Simulation summary

rhombohedral MoS₂
functional: PET-OMat-S+D3(BJ) (machine-learned potential)
cell volume per atom: 17.5 Å^3/atom
observed: volume 17.61 Å³/atom (diffraction)

ordered In₀.₅Ga₁.₅BP₃ [C2, No. 5]
functional: MACE-MPA-0 (machine-learned potential)
cell volume per atom: 18.1 Å^3/atom

ordered In₀.₅Al₀.₅N [P3m1, No. 156]
functional: DFT (PBEsol)
cell volume per atom: 12.9 Å^3/atom

FeCoB [Fmmm, No. 69]
functional: MACE-MPA-0 (machine-learned potential)
cell volume per atom: 8.9 Å^3/atom

rutile GeO₂ [P4₂/mnm, No. 136]
functional: DFT (PBE)
cell volume per atom: 9.8 Å^3/atom
observed: volume 9.26 Å³/atom (diffraction)

CaMn₂Se₄ [Fd-3m, No. 227]
functional: DFT (PBEsol)
remark: not the ground state
cell volume per atom: 24.1 Å^3/atom

PbSiGe₂ [R3m, No. 160]
functional: PET-MAD-S 1.6 (machine-learned potential)
cell volume per atom: 26.4 Å^3/atom

carobbiite (KF)
functional: SevenNet-l3i5 (machine-learned potential)
cell volume per atom: 19.9 Å^3/atom
observed: volume 19.11 Å³/atom (diffraction)

VRuN [I-4m2, No. 119]
functional: MACE-MPA-0 (machine-learned potential)
cell volume per atom: 10.8 Å^3/atom

GeSb₂Te₄ [R3m, No. 160]
functional: DFT (LDA)
cell volume per atom: 29.9 Å^3/atom

FePt₄Ni₃ [P-4m2, No. 115]
functional: SevenNet-l3i5 (machine-learned potential)
cell volume per atom: 13.3 Å^3/atom

Ti₂ZrVO₈ [C222, No. 21]
functional: PET-OMat-S (machine-learned potential)
cell volume per atom: 12.4 Å^3/atom

GaP
functional: DFT (PBE)
cell volume per atom: 20.9 Å^3/atom
observed: volume 20.24 Å³/atom (diffraction)

GeZnSnO₄ [Imma, No. 74]
functional: SevenNet-0 (machine-learned potential)
cell volume per atom: 13.4 Å^3/atom

TiPtNiAl₃ [Amm2, No. 38]
functional: EAM (force field)
remark: doubtful: it relaxed to a cell whose proportions differ from the given one's by over 8%
cell volume per atom: 15.2 Å^3/atom

ordered Rb₀.₅K₀.₅Ba₃ [P-6m2, No. 187]
functional: PET-MAD-S 1.6 (machine-learned potential)
cell volume per atom: 69.3 Å^3/atom